First-principles data

- YScAuAg (space group F-43m): GGA-PBEsol electronic density of states near the Fermi level (within about 0.4 eV) 0.893 states/eV per atom
- CsCaMnCl6 (space group C2): HSE12 (remark: doubtful) me* 6.72 m_e
- CuInBrI3 (space group P1), Ga_In center, 1-in-5 replacement: HSE06 theoretical largest eigenvalue gap in the neighborhood of the Fermi level 2.679 eV, theoretical energy gap between occupied and unoccupied states 2.679 eV
- Y3Sb2Te (space group P-3m1): PET-OMat-S (machine-learned potential) V/N 29.8 A^3/atom
- Y4Au3Zn (space group Pmm2), Vac_Zn⁰ center, 32-site supercell: r²SCAN average outward movement of the atoms coordinating the defect site -0.007 Å, maximum host-atom displacement 0.056 Å
- Co4InS8 (space group F-43m): r²SCAN theoretical VBM–CBM gap 0.00 eV
- (101) TaNb2Mo3 surface (space group P4/mmm), film thickness 12.1 Å: SevenNet-0 (machine-learned potential) surface energy 2.89 J/m²
- zinc-blende CdS: Stillinger-Weber (force field) V/N 24.8 A^3/atom [experiment: volume 24.81 Å³/atom (diffraction)]
- (010) BeHg5Te6 surface (space group Cm), film thickness 13.5 Å: LDA electron affinity 4.57 eV
- Ge5S2Se2Te (space group R3m): GGA-PBEsol formation energy per atom -0.22 eV per atom
- La2FeZnO6 (space group R-3), Vac_O⁰ center, supercell size: 40 atoms, reference: pure elements: r²SCAN+rVV10 formation energy 2.62 eV
- LaYMg6 (space group P4/mmm): HSE12 compression modulus 40 GPa
- CsK2Au3Sb2 (space group R-3m), Rb_Cs center, 1-in-4 replacement: HSE06 (remark: doubtful: it includes the strain energy of another functional's geometry) ΔE_sub 0.12 eV
- ilmenite CdSnO3 (space group R-3), N substituting for O, 1 in 24: BLYP total spin magnetic moment of the cell 1 μB, maximum site-projected spin moment 0.703 μB
- Hf2CSi (space group P63/mmc), (11-20) surface, 4.9 Å film: HSE06 (remark: doubtful: it includes the strain energy of another functional's geometry) surface energy 2.42 J/m²
- Pd5CdP (space group P4/mmm), neutral N interstitial, 28-atom cell, from the pure elements: SCAN+rVV10 (remark: doubtful: it includes the strain energy of another functional's geometry) formation energy 1.94 eV
- BeS (space group P42/mnm): SevenNet-0 (machine-learned potential) V/N 14.8 A^3/atom
- Sr5Pd2Ag (space group Fmmm), Ag_Pd⁰ center, 32-site supercell: r²SCAN average outward movement of the atoms coordinating the defect site 0.064 Å, maximum host-atom displacement 0.081 Å
- Y2Sc2Ge2N (space group I4/mmm): WC electronic density of states near the Fermi level (within about 0.4 eV) 0.624 states/eV per atom
- (100) UCuAs2 surface (space group P4/nmm), film thickness 3.9 Å: HSE06 (remark: doubtful: it includes the strain energy of another functional's geometry) surface energy 1.11 J/m²
- RhPd (space group P-3m1): LDA electronic density of states near the Fermi level (within about 0.2 eV) 1.945 states/eV per atom, average vF 2.634 10⁵ m/s
- Ta4Pt4Si3Ge (space group Cm): GGA-PBEsol theoretical VBM–CBM gap 0.00 eV
- Ba2Pd4ZnAs3 (space group P-4m2), Au_Pd center (site 2 of 3), 1-in-16 replacement: optB88-vdW electronic density of states near the Fermi level (within about 0.4 eV) 0.480 states/eV per atom
- Pd7Cu4In (space group P-1), neutral Pd vacancy (site 2 of 4), 24-atom cell: GGA-PBEsol (remark: doubtful: the average over energy may be far from the value at the Fermi level itself, and can even change the other way) electronic density of states near the Fermi level (within about 0.4 eV) 0.604 states/eV per atom